Computed values

crystal & space group & case & method & remark & result & experiment \\
\hline
Li2InCd & Fm-3m & at 2 GPa & GGA-PBEsol & - & a-axis length 6.482 Å; density ρ 5.880 g cm⁻³; ⟨d$_{NN}$⟩ 2.807 Å; mean distance d$_{avg}$ of the 8 nearest atoms from the Cd site 2.807 Å & - \\
PbMgSe2 & P3m1 & - & PET-MAD-S 1.6 (machine-learned potential) & without LO-TO splitting & highest optical phonon frequency at Γ 273 cm-1 & - \\
BaB6 & Pm-3m & +1.5% biaxial strain in the (111) plane & PET-OMat-S (machine-learned potential) & - & V/N 11.4 Å3/atom & unstrained BaB6 (Pm-3m): volume 11.11 Å³/atom (diffraction) \\
CoPd & P-6m2 & -0.75% uniaxial strain along [0001] & EAM (force field) & without LO-TO splitting & highest optical phonon frequency at Γ 268 cm-1 & - \\
BiLaO$_{3}$ & R3c & -1% uniaxial strain along [0001] & GGA-PBEsol & - & elastic strain energy 0.347 meV atom⁻¹; stress along the uniaxial loading direction (positive for tension) -0.450 GPa & - \\
NiAs-type CrTe & - & +2.4% biaxial strain in the (11-20) plane & GGA-PBEsol & - & strain along the (11-20) plane normal -1.549 % & - \\
MgO$_{4}$Sn$_{3}$ & P4mm & - & HSE06@PBE & - & calculated energy band gap 1.49 eV & - \\
MgN$_{2}$Si & P-6m2 & - & r2SCAN+D3(BJ) & doubtful & E$_{form}$ 0.35 eV/atom & - \\
Al$_{5}$CoNi$_{2}$Ru & Pmm2 & - & GGA-PBEsol & - & V/N 14.8 Å3/atom & - \\
HgO$_{3}$Zn$_{2}$ & R3 & +2.4% biaxial strain in the (0001) plane & GGA-PBEsol & - & strain along the (0001) plane normal -2.347 % & - \\
CaSb$_{2}$Zn$_{2}$ & P-3m1 & - & GGA-PBE & - & softest optical mode frequency at q = 0 (negative if unstable) 57.32 cm-1 & - \\
AuCrTe$_{2}$ & P-3m1 & - & AM05 & - & calculated energy band gap 0.00 eV & - \\
WMo3Ru12 & Pmm2 & -1% uniaxial strain along [001] & GGA-PBEsol & - & a-axis length 4.322 Å; length of lattice vector b 5.459 Å; lattice constant c 9.320 Å; density ρ 12.72 g cm⁻³; ⟨d$_{NN}$⟩ 2.666 Å; distance from tungsten to the closest atom in its first coordination shell 2.673 Å & - \\
SrCaFeNbO6 & F-43m & - & GGA-PBEsol & - & V/N 11.4 Å3/atom & - \\
Al$_{4}$As$_{5}$Ga$_{4}$N$_{3}$ & Pm & - & GGA-PBEsol & - & E$_{form}$ -0.32 eV/atom & - \\
Cs$_{2}$CuNbSe$_{4}$ & Fddd & +4.5% uniaxial strain along [001], other dimensions held & GGA-PBE & - & calculated minimum direct band gap 2.046 eV & - \\
Br$_{2}$P$_{2}$PtZr & Pm & - & SevenNet-l3i5+D3(BJ) (machine-learned potential) & doubtful: it relaxed to a cell whose proportions differ from the given one's by over 8% & E$_{form}$ -0.77 eV/atom & - \\
paraelectric LiO$_{3}$Ta & - & - & WC & doubtful: it includes the strain energy of another functional's geometry & E$_{form}$ -2.73 eV/atom & LiO3Ta (rhombohedral, R3c): formation enthalpy -1416 kJ/mol, or -2.935 eV/atom (powder, 298 K, oxide melt solution calorimetry with thermochemical cycle) \\
BiSe$_{4}$Ta & P-6m2 & on the lattice of BiTaS4 & PBE+D3(BJ) & - & ⟨d$_{NN}$⟩ 2.714 Å; mean distance d$_{avg}$ of the 3 nearest atoms from the Se site 2.714 Å & - \\
NiCoB2 & P21/m & -1.5% uniaxial strain along [100] & PET-OMAD-S (machine-learned potential) & - & elastic strain energy 1.964 meV atom⁻¹; stress along the uniaxial loading direction (positive for tension) -5.550 GPa & - \\
GaSe & - & sheet, -3% uniaxial strain in its plane, at right angles to a shortest lattice vector & r2SCAN+D3(BJ)-ATM & without LO-TO splitting & highest optical phonon frequency at Γ 315 cm-1 & - \\
O$_{2}$Si & C2/c & - & HSE06@PBE & - & calculated energy band gap 7.41 eV & O2Si (hexagonal, P3121): band gap 8.9 eV (direct) \\
Ge$_{2}$Sc$_{2}$Te$_{5}$ & Cm & - & GGA-PBE & - & hole conductivity effective mass (directional harmonic mean) 0.207 m_0 & - \\
AgFe$_{3}$ & Pm-3m & - & LDA & doubtful & mean magnitude of the group velocity on the Fermi surface 2.715 10⁵ m/s & - \\
Al2AsSb & R3m & -1.5% biaxial strain in the (0001) plane & LDA & without LO-TO splitting & highest optical phonon frequency at Γ 367 cm-1 & - \\
AlInN$_{3}$Sc & P3m1 & - & GGA-PBE & - & hole conductivity effective mass (directional harmonic mean) 0.707 m_0; Hill-averaged shear modulus G$_{H}$ 115.1 GPa; Young's modulus (Voigt–Reuss–Hill average) 289.0 GPa; stiffness matrix element C11 376.2 GPa; stiffness matrix element C12 128.2 GPa & - \\
O$_{5}$Pb$_{2}$S & C2/m & -1% biaxial strain in the (001) plane & GGA-PBE & - & calculated minimum direct band gap 3.293 eV & - \\
HfSe$_{8}$Zr$_{3}$ & Amm2 & - & HSE06@PBE & - & calculated minimum direct band gap 1.368 eV & - \\
Ca$_{2}$NbO$_{6}$Ru & P4/mmm & - & PW91 & doubtful: it includes the strain energy of another functional's geometry & E$_{form}$ -2.43 eV/atom & - \\
GeS$_{3}$SeSn & Ima2 & +3% biaxial strain in the (001) plane & GGA-PBE & - & calculated energy band gap 0.00 eV & - \\
CrO$_{4}$Sr$_{2}$ & Fmmm & - & GGA-PBEsol & not the ground state; doubtful: it relaxed to a cell whose proportions differ from the given one's by over 8% & net magnetic moment μ 0.00 Bohr magnetons per atom & - \\
rock salt CV & - & - & LDA & - & E$_{form}$ -0.56 eV/atom & formation enthalpy -105.1 kJ/mol (B1, 298 K) \\